{"compound": "VSi3C4", "space_group": "Cm", "method": "MACE-MPA-0 (machine-learned potential)", "lowest zone-centre optic mode frequency (negative when imaginary) [cm^-1]": 172.0}
{"compound": "Zn2GaPN4", "space_group": "I-4, tetragonal", "system": "biaxial ε_∥ = +3%, (001) plane", "method": "DFT-HSE06", "a [Å]": 4.613, "unit-cell edge length c [Å]": 8.180, "calculated density [g/cc]": 5.484, "average nearest-neighbor distance [Å]": 1.800, "min. Ga–1NN distance [Å]": 1.940, "maximum distance from Ga to its first-shell neighbors [Å]": 1.940}
{"compound": "Ca2BeN2", "space_group": "I4/mmm", "method": "DFT-r2SCAN", "remark": "without LO-TO splitting", "maximum zone-center phonon frequency (no LO-TO splitting) [cm^-1]": 1235}
{"compound": "Ga7P3As2Sb2", "space_group": "R3m, rhombohedral", "method": "GFN1-xTB (tight binding)", "B_0 [GPa]": 61}
{"compound": "hexagonal yttrium(III) oxide", "space_group": "P-3m1, trigonal", "method": "DFT-PBEsol", "calculated lowest direct bandgap [eV]": 4.532, "expt.": "Y2O3 (Ia-3): band gap = 5.8 eV"}
{"compound": "Nb5Fe", "space_group": "Cmmm, orthorhombic", "system": "in the unit cell of V5Fe", "method": "DFT-PBEsol", "electronic density of states near the Fermi level (within about 0.2 eV) [states/eV per atom]": 0.586}
{"compound": "MoP (molybdenum monophosphide)", "space_group": "Cmcm, orthorhombic", "method": "DFT (LDA)", "mean atomic volume [A^3/atom]": 13.5, "expt.": "MoP (P-6m2): volume = 14.35 Å³/atom (diffraction)"}
{"compound": "RbAlTe2", "space_group": "I4/mcm, tetragonal", "method": "SG4", "electron effective mass [m₀]": 0.34}